DFT results

| Crystal | Space group | System | Method | Remark | Volume [Å³ per atom] | expt. |
|---|---|---|---|---|---|---|
| Ni$_{2}$IrGe$_{4}$ | R-3m, No. 166 | - | HSE06 | - | 15.0 | - |
| Sn$_{4}$Co | Ccce, No. 68 | - | MACE-MPA-0 (machine-learned potential) | - | 22.6 | - |
| KSe | Immm, No. 71 | - | BEEF-vdW | - | 39.4 | - |
| VPd2Zn | Fmmm | - | PBEsol | - | 13.9 | - |
| PNO | I2$_{1}$2$_{1}$2$_{1}$, No. 24 | - | HSE06 | - | 12.7 | - |
| ordered Sn$_{0.4}$Si$_{0.2}$Ge$_{0.4}$ | Cm, No. 8 | - | BEEF-vdW | - | 28.2 | - |
| PbGe3Se2Te2 | Cm | - | PBEsol | - | 25.8 | - |
| Rb$_{4}$HCl$_{3}$ | Cmmm, No. 65 | at 2 GPa | r²SCAN | - | 31.1 | - |
| In$_{3}$Mg | Fmmm, No. 69 | - | LDA | - | 23.0 | - |
| HAlO$_{2}$ | R3m, No. 160 | - | LDA | doubtful: the cell isn't fully relaxed | 7.6 | HAlO2 (Pnma): volume = 7.38 Å³/atom (diffraction) |
| Ga$_{2}$ZnLa | P4/mmm, No. 123 | - | r²SCAN | - | 21.9 | - |
| TiAg$_{3}$F$_{7}$ | R3m, No. 160 | -2% uniaxial strain along [11-20] | PET-MAD-S 1.6 (machine-learned potential) | - | 13.1 | - |
| Al4P3Sb | R3m | - | GFN1-xTB (tight binding) | - | 22.2 | - |
| Al$_{3}$GaAs$_{2}$PSb | Cm, No. 8 | - | LDA | - | 23.1 | - |
| ordered In$_{0.8}$Ga$_{0.2}$As | I-4, No. 82 | - | r²SCAN | - | 27.2 | - |
| Rb$_{2}$PoCl$_{6}$ | Fm-3m, No. 225 | - | PET-MAD-S 1.6 (machine-learned potential) | - | 30.9 | - |
| ordered Sc$_{0.75}$Al$_{0.25}$N | Amm2, No. 38 | - | PBEsol | - | 13.6 | - |
| Na$_{2}$KCsTe$_{2}$ | P4mm, No. 99 | +2.4% biaxial strain in the (110) plane | PET-OMat-S (machine-learned potential) | - | 40.3 | - |
| Al$_{4}$InP$_{2}$As$_{3}$ | R3m, No. 160 | - | r²SCAN | - | 22.9 | - |
| Al$_{2}$GaP$_{2}$N | Imm2, No. 44 | - | LDA | - | 16.5 | - |
| PtCu | Pm-3m | - | WC | - | 13.3 | - |
| TiPt3 | I4/mmm | - | PBEsol | - | 14.9 | TiPt3 (P-3m1): volume = 14.61 Å³/atom (diffraction) |
| Sr$_{2}$CAs$_{2}$ClBr | Cm, No. 8 | -0.5% uniaxial strain along [010] | WC | - | 28.5 | - |
| Zn2HgAsI3 | Pm | +2.4% biaxial strain in the (010) plane | LDA | - | 33.4 | - |
| stibnite-type Bi$_{2}$S$_{3}$ | - | - | r2SCAN+D3(BJ) | - | 25.0 | volume = 25.11 Å³/atom (diffraction) |
| CdSbP | I2$_{1}$2$_{1}$2$_{1}$, No. 24 | - | PBEsol | - | 25.6 | - |
| Cu$_{2}$LuLaO$_{4}$ | P-3m1, No. 164 | - | r²SCAN | - | 16.4 | - |
| Sc3Cu2Zn | P4/mmm | +0.5% uniaxial strain along [110] | HSE06 | - | 18.0 | - |
| GaAgSe$_{2}$O$_{8}$ | C2/m, No. 12 | - | HSE12s | - | 14.0 | - |
| Cu3N | Pm-3m | +2.25% biaxial strain in the (001) plane | PBEsol+U | - | 13.7 | unstrained Cu3N (Pm-3m): volume = 13.87 Å³/atom (diffraction) |
| ordered TaW$_{0.5}$Mo$_{0.5}$ | Fm-3m, No. 225 | - | vdW-DF-cx | - | 16.6 | - |
| ScRuRhGa | F-43m | - | HISS | - | 14.6 | - |